DFT results

MGGAC run on potassium lithium chromium oxide KLiCrO4 (I-4, No. 82) (remark: doubtful) finished: hole mass (harmonic mean over directions) = 6.045 m_e
r²SCAN run on indium gallium phosphide In2Ga5P7 (R3m, No. 160), +1.5% [0001] uniaxial strain finished: hole mass (harmonic mean over directions) = 0.313 m_e, energy relative to the unstrained cell = 2.287 meV/atom, uniaxial stress, positive in tension = 2.297 GPa
MACE-MPA-0 (machine-learned potential) run on barium indium oxide Ba2In2O5 (C2/m, No. 12) finished: lowest optical phonon at the zone centre (negative if imaginary) = 79.03 cm⁻¹
HSEsol run on barium niobium oxide Ba2NbO4 (I4/mmm, No. 139) finished: calculated band gap = 0.00 eV
r²SCAN run on NbPt (P2/m), +2.25% shear strain between [001] and [010] finished: mean distance to the nearest neighbour = 2.785 Å, shortest distance from Nb to its first shell of neighbours = 2.781 Å, longest distance from Nb to its first shell of neighbours = 2.996 Å
PBEsol run on ZrNb2VN4 (P2/m), spins alternating (010) planes finished: density of states within about 0.4 eV of the Fermi level = 0.554 states/eV per atom, largest spin moment on one atom = 0.471 μB
PBEsol run on Ag3CuS2 (I41/a), +0.8% biaxial strain in the (001) plane finished: volume = 18.2 Å³ per atom [observed: unstrained Ag3CuS2 (I41/amd): volume 18.41 Å³/atom (diffraction)]
HSE06 run on ZrMo2S4Te2 (P-3m1, No. 164) finished: density of states within about 0.2 eV of the Fermi level = 0.131 states/eV per atom
HSE03 run on orthorhombic PVO4 (Cmcm, No. 63), spin spiral, turn angle 90° finished: largest spin moment on one atom = 1.875 μB [observed: PVO4 (Cmcm): ordered moment 0.8 μB (for V, 2 K, neutron powder diffraction)]
WC run on MAX-phase GaNb2C, +2.4% [11-20] uniaxial strain finished: density of states within about 0.2 eV of the Fermi level = 0.451 states/eV per atom
PBEsol run on barium manganese selenide Ba2MnSe4 (Fmmm, No. 69), -3% [100] uniaxial strain (remark: not the ground state) finished: net moment = 0.00 μB per atom
LDA run on MgAu2Ga (Fm-3m) finished: lowest optical phonon at the zone centre (negative if imaginary) = 71.09 cm⁻¹
r²SCAN run on Hg3ZnS2Te2 (P3m1) finished: volume = 29.0 Å³ per atom
HSE06 run on Ca-La-Ir-Zn compound CaLaIrZn (Amm2, No. 38) finished: transverse speed of sound in a polycrystal = 1.859 km/s, elastic Debye temperature = 211.9 K
vdW-DF run on Zr-Ir-Au compound ZrIr2Au (P4/mmm, No. 123), -1% [001] uniaxial strain finished: density of states within about 0.2 eV of the Fermi level = 0.755 states/eV per atom, mean Fermi velocity = 3.461 10⁵ m/s
PBEsol run on Si2C3 (C2/m, No. 12), -1% [100] uniaxial strain finished: mean electron mass = 0.59 electron masses